DFT results

Formula; Symmetry; Case; Theory; Remark; Result; experiment
A15 Cr3Rh; -; Lu incorporated on the Rh sublattice (Lu_Rh), 12.5% Lu-doped; EV93; -; "mean density of states in a window of roughly ±0.4 eV centred on EF 1.262 states/eV per atom; spin polarization around the Fermi energy 4.93 %; largest on-site spin moment 0.604 μ_B"; -
Cu7IrAl8O16; C2/m, #12; intermediate defect pair; DFT (PBEsol); doubtful: the moment doesn't fit the electron count, so bands are partly filled on this k-mesh; "calculated width of the largest electronic gap close to EF 1.241 eV; calculated gap between the highest occupied and lowest unoccupied levels 0.000 eV"; -
Cu6V2S4Te3Se; Cm, #8; -; r2SCAN meta-GGA; doubtful; effective mass of electrons 1.46 m0; -
Zr5TaN6; Pm, #6; -; DFT (PBEsol); -; mean density of states in a window of roughly ±0.4 eV centred on EF 0.311 states/eV per atom; -
Pd3NiZn2; Cmmm, #65; (010) face, film 6.3 angstroms in thickness; HSE06 hybrid DFT; -; calculated bandgap energy 0.0 eV; -
Ca3ZrPd4; P4/mmm; -; MACE-MPA-0 (machine-learned potential); -; min. optical phonon freq. at Γ (imag. as negative) 41.62 cm-1; -
Nb3Rh; Fm-3m, #225; (110) face, film 9.0 angstroms in thickness; r2SCAN meta-GGA; -; surface energy per unit area 2.4 J/m^2; -
VSe; Cmcm; Nb substituting for V, 1 in 16; r2SCAN meta-GGA; doubtful: the run may have ended in a false, metastable or unconverged electronic or spin state; "average distance from the dopant site to its 6 nearest neighbors 2.682 Å; change in average atomic volume 0.244 %"; -
Au7AgIn6Sn2; Pmm2, #25; -; r2SCAN meta-GGA; -; mean density of states in a window of roughly ±0.4 eV centred on EF 0.314 states/eV per atom; -
InTe; Fm-3m; neutral Te vacancy, 32-atom cell; DFT-LDA; -; mean density of states in a window of roughly ±0.4 eV centred on EF 0.407 states/eV per atom; -
ZnN6; P1; Ni substituting for Zn, 1 in 4; r2SCAN meta-GGA; -; "lattice parameter a 5.876 Å; b-axis lattice constant 5.915 Å; unit-cell edge length c 7.177 Å; change in average atomic volume -4.573 %"; -
ZnTe; P6422, #181; -; HSE06 hybrid DFT; -; "calculated width of the largest electronic gap close to EF 1.286 eV; calculated gap between the highest occupied and lowest unoccupied levels 1.286 eV"; ZnTe (F-43m): band gap = 2.2 eV (approximate)
Pt2Ni3Cu5; P-6m2, #187; -; DFT-LDA; doubtful: it includes the strain energy of another functional's geometry; enthalpy of formation 0.0 eV atom⁻¹; -
Al25Te2P27; R3m, #160; pair in the far arrangement; r2SCAN meta-GGA; doubtful; energy change ΔE on forming the pair from isolated defects -0.139 eV; -
LiVSi2O6; C2/c; (110) surface, 12.5 Å film; r2SCAN+D3(BJ); -; IP 4.8 eV; -
Zr2BiO2; I4/mmm, #139; neutral Bi vacancy (V_Bi), 25-atom supercell; DFT (PBEsol); -; mean density of states in a window of roughly ±0.4 eV centred on EF 0.448 states/eV per atom; -
Ir3Co4; Imm2, #44; -; r2SCAN meta-GGA; not the ground state; "mean density of states in a window of roughly ±0.4 eV centred on EF 1.060 states/eV per atom; spin polarization around the Fermi energy -35.07 %; largest on-site spin moment 2.066 μ_B"; -
TiMoSe4; -; As substituting for Se (next to 1 Mo and 2 Ti) in a sheet, 12.5% As; WC; -; mean density of states in a window of roughly ±0.4 eV centred on EF 0.708 states/eV per atom; -
TaCrFe2Ir12; Pmm2, #25; -; PET-OMat-S (machine-learned potential); not the ground state; "G_VRH 170.1 GPa; E_VRH 419.7 GPa; ω_max(Γ) of the simulation cell 223.5 cm-1; mixing energy relative to CrFeIr6 and TaFeIr6 in the Pmma structure 4.984 meV atom⁻¹; isotropic Poisson ratio (VRH) 0.233; polycrystalline longitudinal sound velocity 5.040 km s⁻¹"; -
GeAs2; Pbam, #55; ultrathin sheet, 1 layer thick; r2SCAN+D3(BJ)-ATM; -; directional harmonic mean hole mass ⟨1/mh*⟩⁻¹ 0.579 m0; -
Ca2ZnN2; I4/mmm, #139; -; DFT (PBEsol); -; cell volume per atom 16 Å3/atom; volume = 16.26 Å³/atom (diffraction)
HT-TiPtGe; Pnma, #62; (001) face, film 15.0 angstroms in thickness; HSE06 hybrid DFT; doubtful: it includes the strain energy of another functional's geometry; surface energy per unit area 2.2 J/m^2; -
Ta7V6; R-3m, #166; (10-11) face, film 12.9 angstroms in thickness; BEEF-vdW; -; workfunction 4.2 eV; -
Mg2AgGaSe4; I-42m, #121; -; DFT (PBEsol); -; static relative permittivity 9; -